DFT results

crystal  symmetry  functional  volume [A^3/atom]  expt.
cubic Ti$_4$Ni$_2$O  Fd$\bar{3}$m, cubic  PBE+D3  12.5  volume = 12.98 Å³/atom (diffraction)